Computed values

When AlB3N2P2 (space group Cm) is calculated with MACE-MPA-0 (machine-learned potential), the volume is 10 Å³ per atom.

When Na4TlCl4Br(11-20) (space group R-3m) (6.1 Å slab) is calculated with DFT-PBEsol, the mean distance to the nearest neighbour is 2.805 Å, the distance between the film's outermost nuclei is 4.444 Å and the shortest distance between two atoms is 2.737 Å.

When NbCo3(0001) (space group P63/mmc) (8.3 Å slab) is calculated with DFT-PBE, the mean distance to the nearest neighbour is 2.483 Å, the distance between the film's outermost nuclei is 6.133 Å and the shortest distance between two atoms is 2.452 Å.

We ran DFT-PBEsol on D022-TiGa3 (space group I4/mmm) and found that its volume is 15 Å³ per atom. Measurements on it find a volume of 15.67 Å³/atom (diffraction).

When berndtite (SnS2) (space group P-3m1) is calculated with rev-vdW-DF2, the calculated smallest direct gap is 1.617 eV. Experiment gives it a smallest direct gap of 2.88 eV (CdI2 type (C6), direct transition, optical absorption).

We ran PBE+D3(BJ) on hexagonal GaS and found that its electron effective mass is 0.58 electron masses.

When a neutral As vacancy defect (site 1 of 4) in ordered Ga0.75Al0.25As (space group P3m1) (32-atom host supercell) is calculated with DFT (LDA) (remark: doubtful: the moment doesn't fit the electron count, so bands are partly filled on this k-mesh), the net spin moment of the cell is 0.667 μB and the largest spin moment on one atom is 0.123 μB.

We ran HSE06+D3(BJ) on CdI2-type MgI2 (space group P-3m1) and found that its calculated smallest direct gap is 4.760 eV.